Calculations on GeSn6C [P3m1] with GFN1-xTB (tight binding) yield a lowest optical phonon at the zone centre (negative if imaginary) of 18.05 cm⁻¹. With MS-B86bl, we obtain for Ti8NbVCo2 [I4/mmm] (+3% biaxial strain in the (001) plane) a density of states within about 0.4 eV of the Fermi level of 1.534 states/eV per atom. With LDA, we obtain for HfPt<sub>2</sub>SSe<sub>5</sub> [P3m1] (remark: doubtful: it includes the strain energy of another functional's geometry) a formation energy of -0.71 eV per atom. Calculations on Sn<sub>2</sub>Si<sub>2</sub>CGe<sub>3</sub> [Amm2] (at 4 GPa) with r2SCAN yield a lowest optical phonon at the zone centre (negative if imaginary) of 44.94 cm⁻¹. With HSE06+D3(BJ), we obtain for CuS [Pmmn] (remark: without LO-TO splitting) a highest zone-center phonon frequency of 324 cm⁻¹. As measured, CuS (hexagonal covellite, P63/mmc) has a highest zone-centre phonon of 474.6 cm⁻¹ (powder, nanostructure, Raman spectroscopy). Calculations on CdZn<sub>3</sub>Te<sub>4</sub> [P-4m2] (+0.8% biaxial strain in the (001) plane) with PBEsol+U yield an energy relative to the unstrained cell of 0.572 meV/atom and a mean in-plane stress, positive in tension of 0.449 GPa. Calculations on HfRhPdAg [Pmmm] with optPBE-vdW yield a lowest optical phonon at the zone centre (negative if imaginary) of 96.32 cm⁻¹. Calculations on MgCdSeTe [R3m] (at 4 GPa) with PBEsol on HSE06 bands + spin-orbit coupling (remark: doubtful) yield an electron mobility at 300 K (mean over directions) of 468.8 cm²/(V s), an electron mobility at 300 K (in the basal plane) of 456.2 cm²/(V s), an electron mobility at 300 K (along c) of 493.9 cm²/(V s), a hole mobility at 300 K (mean over directions) of 107.9 cm²/(V s), a hole mobility at 300 K (in the basal plane) of 153.9 cm²/(V s) and a hole mobility at 300 K (along c) of 15.98 cm²/(V s). With AM05, we obtain for In2PdNi [P4/mmm] a density of states within about 0.2 eV of the Fermi level of 0.413 states/eV per atom, a mean Fermi velocity of 8.027 10⁵ m/s, a shear modulus (Hill average) of 39.28 GPa, a Young's modulus (Hill average) of 107.6 GPa, an elastic constant C11 of 210.6 GPa and an elastic constant C12 of 72.76 GPa. Calculations on La<sub>2</sub>LiCuSi<sub>2</sub> [P-6m2] with HSEsol+SOC yield a calculated band gap of 0.00 eV. With PET-MAD-S 1.6 (machine-learned potential), we obtain for MgPbF6 [Fm-3m] a bulk modulus of 79 GPa. With HSE06, we obtain for Hf2AlC [R-3m] (remark: without LO-TO splitting) a highest zone-center phonon frequency of 615 cm⁻¹.